Cd2Be3Se4S (20-1) surface in P21; r2SCAN+rVV10; surface energy: 0.52 J/m²
Mo2P (dimolybdenum phosphide) in Pnma, (012) surface; r²SCAN; surface energy: 1.95 J/m²
Ru3SeS5 in Pmn21; r²SCAN; density: 6.30 g/cm³; energy above competing phases: 46 meV/atom; cohesive energy: 4.63 eV/atom
argyrodite (Ag8GeS6), (100) surface; r²SCAN; ionization potential: 5.53 eV
NiV2O6 (nickel metavanadate) in P2/m; r2SCAN+U; density: 3.97 g/cm³; energy above competing phases: 20 meV/atom
Ni2Te in P4/nmm; r²SCAN; shear modulus: 39 GPa; Young's modulus: 107 GPa
Sr4Sm4Ga3AlO16 in Cm; rev-vdW-DF2; volume: 12.8 Å³ per atom
Sr2ScHf2ON4 in R3m; r²SCAN; density: 8.00 g/cm³; energy above competing phases: 88 meV/atom; cohesive energy: 6.23 eV/atom; states at Fermi level: 0.16 per eV per atom
Dy10TiSi9O34 in Cm; r²SCAN; energy of formation: -3.48 eV per atom
Al2SbAs in Pmm2; r2SCAN+rVV10; density: 4.03 g/cm³; energy above competing phases: 32 meV/atom; cohesive energy: 3.73 eV/atom
Ni2IrPt2 in P63/mmc; r²SCAN; volume: 13.6 Å³ per atom
ilmenite-type MgGeO3 in R-3; evGW0; theoretical band gap: 7.31 eV [measured: MgGeO3 (Pbca): optical gap 5.68 eV (polycrystal, 295 K, diffuse reflectance)]
RhAuSn2 (010) surface in P21/m; RPA, on RPBE's structures; adsorption energy of CO in the RPA: -1.13 eV
KLaHf2Te2O12 in Pc; r²SCAN; energy of formation: -2.51 eV per atom
HgZnAs4 in P21/c; HSE; theoretical least direct gap: 0.76 eV; density: 6.15 g/cm³
BaSr(O2)2 in C2/m; r2SCAN+rVV10; density: 5.32 g/cm³; energy above competing phases: 9 meV/atom; cohesive energy: 4.73 eV/atom
Ba8Y4Cu12O25 in Pmmm; r²SCAN; density: 6.20 g/cm³; energy above competing phases: 2 meV/atom; cohesive energy: 5.18 eV/atom; states at Fermi level: 0.19 per eV per atom
KNiP in P4/nmm; r²SCAN; volume: 26.1 Å³ per atom
Si3P4 (110) surface in Pmn21; r²SCAN; surface energy: 0.91 J/m²
Hf6ReZn5 in Cmmm; GGA-PBEsol; theoretical band gap: 0.00 eV
Re2Se3S in P-1; HSE; theoretical least direct gap: 1.89 eV; theoretical band gap with spin-orbit coupling: 1.73 eV; density: 7.67 g/cm³; energy above competing phases: -11 meV/atom
PdV2F12 in P21; r2SCAN+U+rVV10; largest atomic moment: 1.40 μB; magnetisation: 0.00 T; lead of parallel spins over the best other order: -3 meV per magnetic atom
MgSc2Te4 in R-3m; G0W0@r2SCAN (with r2SCAN's spin-orbit coupling added); theoretical least direct gap by G0W0 with spin-orbit coupling: 2.39 eV; theoretical excess of the least direct gap over the band gap by G0W0 with spin-orbit coupling: 0.70 eV
KNb2CS2 in P-3m1; r²SCAN; volume: 17.0 Å³ per atom